First-principles data

We ran r²SCAN on BaAuGe2 (R-3m) and found that its formation energy is -0.5 eV/atom. When Ir2AsPO8 (Imm2) is calculated with rMS-RPBEl (remark: doubtful: the cell and its end members may not have kept one structure), the energy of mixing from IrAsO4 and IrPO4 in the I41md structure is 11.02 meV/atom. We ran rVV10 on Ga2Te2BrI (Cm) and found that its lowest optical phonon at the zone centre (negative if imaginary) is 32.45 cm⁻¹. When Nb4Rh (R-3m) is calculated with GGA-PBEsol, the formation energy is -0.2 eV/atom. When LuOsSi3 (I4mm) is calculated with MACE-MPA-0 (machine-learned potential), the elastic constant C44 is 32.17 GPa, the Poisson's ratio (Hill average) is 0.390, the longitudinal speed of sound in a polycrystal is 4.400 km/s, the transverse speed of sound in a polycrystal is 1.867 km/s and the elastic Debye temperature is 244.6 K. We ran GGA-PBEsol on VCrPt₄ (No. 47) and found that its volume is 14 Å³/atom. When MgZn₃Se₄ (No. 25) is calculated with r²SCAN, the density is 4.718 g/cm³, the mean distance to the nearest neighbour is 2.468 Å, the lattice constant a is 4.051 Å, the lattice constant b is 8.119 Å, the lattice constant c is 5.739 Å and the mean distance from the Se site to its 4 nearest neighbours is 2.485 Å. When VIr5 (Cmmm) is calculated with GGA-PBEsol (remark: without LO-TO splitting), the highest zone-center phonon frequency is 251 cm-1. We ran PBEsol+DMFT on iron(IV) fluoride (No. 65) (under uniaxial strain of +0.75% in the [100] direction) (remark: not the ground state) and found that its largest lasting moment of a d shell in the paramagnet is 3.883 μB and its largest instantaneous moment of a d shell is 3.979 μB. We ran r²SCAN on TiCu2Al3 (Pm) and found that its density of states within about 0.2 eV of the Fermi level is 0.356 states/eV per atom, its Drude plasma energy (mean over directions) is 4.915 eV and its resistivity times mean free path, ρλ (mean over directions) is 13.40 10⁻¹⁶ Ω m². We ran GGA-PBEsol on zircon-type hafnium(IV) silicate ((001) plane strained biaxially by -1.5%) and found that its energy relative to the unstrained cell is 6.383 meV/atom and its mean in-plane stress, positive in tension is -6.497 GPa. When ZnPd2Cu (Fm-3m) (-0.8% biaxial strain in the (110) plane) is calculated with GGA-PBEsol, the calculated band gap is 0.0 eV. When NaHg₂GaS₄ (No. 121) is calculated with PET-OMat-S (machine-learned potential), the volume is 25 Å³/atom. We ran r²SCAN on CuNbO₃ (No. 12) ((001) plane strained biaxially by +0.8%) and found that its volume is 14 Å³/atom. As measured, unstrained CuNbO3 (C2/m) has a volume of 13.54 Å³/atom (diffraction). When AuInSb (No. 166) is calculated with LDA (remark: doubtful: it includes the strain energy of another functional's geometry), the formation energy is -0.1 eV/atom. When V₆Mo (No. 148) ((0001) plane strained biaxially by +3%) is calculated with GGA-PBEsol, the density of states within about 0.2 eV of the Fermi level is 1.463 states/eV per atom, the energy relative to the unstrained cell is 13.33 meV/atom and the mean in-plane stress, positive in tension is 5.084 GPa. When InGaAlAs3 (P3m1) is calculated with PET-MAD-S 1.6+D3(BJ) (machine-learned potential), the lowest optical phonon at the zone centre (negative if imaginary) is 46.64 cm⁻¹. When Ca2CdBr6 (C2/m) is calculated with r2SCAN+D3(BJ), the density is 3.976 g/cm³, the mean distance to the nearest neighbour is 2.834 Å, the lattice constant a is 14.49 Å, the lattice constant b is 4.141 Å, the lattice constant c is 9.560 Å and the β of the conventional cell is 101.9 °. When IrPd7 (Fm-3m) is calculated with MS0 (remark: doubtful), the density of states within about 0.2 eV of the Fermi level is 1.504 states/eV per atom. When YSH (P63/mmc) is calculated with HSE, the calculated band gap is 2.9 eV. We ran r²SCAN on TiRh₂ (No. 65) and found that its density of states within about 0.2 eV of the Fermi level is 0.649 states/eV per atom. When Ta₂Nb₅ (No. 139) is calculated with PET-OMAD-S (machine-learned potential), the elastic constant C44 is 17.09 GPa, the Poisson's ratio (Hill average) is 0.433, the longitudinal speed of sound in a polycrystal is 4.065 km/s, the transverse speed of sound in a polycrystal is 1.401 km/s and the elastic Debye temperature is 182.4 K. We ran r²SCAN on Al₄GaNPAs₃ (No. 8) and found that its volume is 19 Å³/atom. When Li4CaN2 (I41/amd) is calculated with PET-OMAD-S (machine-learned potential), the lowest optical phonon at the zone centre (negative if imaginary) is 99.36 cm⁻¹, the mean lattice thermal conductivity at 300 K is 6.037 W/(m K), the lattice thermal conductivity across the c axis at 300 K is 7.422 W/(m K), the lattice thermal conductivity along the c axis at 300 K is 3.266 W/(m K) and the mean lattice thermal conductivity at 300 K with a single isotope of each element is 6.173 W/(m K). When Ge2Bi2S2Te3 (R3m) is calculated with rev-vdW-DF2, the volume is 30 Å³/atom. When ZnCuP (No. 189) is calculated with r²SCAN, the calculated band gap is 0.0 eV. When GeClBr (No. 12) (under 1 GPa pressure) is calculated with r2SCAN+rVV10, the calculated smallest direct gap is 2.653 eV. When Sn2Pb5Si (R3m) is calculated with GGA-PBEsol, the formation energy is 0.3 eV/atom. We ran GGA-PBEsol on ZnHfN2 (I-42d) (remark: doubtful) and found that its hole mass (harmonic mean over directions) is 1.358 m_e. We ran r²SCAN on HfMnPtRh (No. 216) and found that its density is 13.60 g/cm³, its mean distance to the nearest neighbour is 2.762 Å, its lattice constant a is 6.379 Å and its mean distance from the Pt site to its 8 nearest neighbours is 2.762 Å. We ran GGA-PBEsol on Ga₂AlBSb₄ (No. 121) (remark: doubtful) and found that its mean electronic relative permittivity is 15.75, its mean lattice thermal conductivity at 300 K is 27.17 W/(m K), its lattice thermal conductivity across the c axis at 300 K is 28.42 W/(m K), its lattice thermal conductivity along the c axis at 300 K is 24.66 W/(m K), its mean lattice thermal conductivity at 300 K with a single isotope of each element is 27.70 W/(m K) and its long-wavelength refractive index (mean over directions) is 3.968. We ran r²SCAN on Ca₂MgS₃ (No. 164) (remark: without LO-TO splitting) and found that its highest zone-center phonon frequency is 348 cm-1.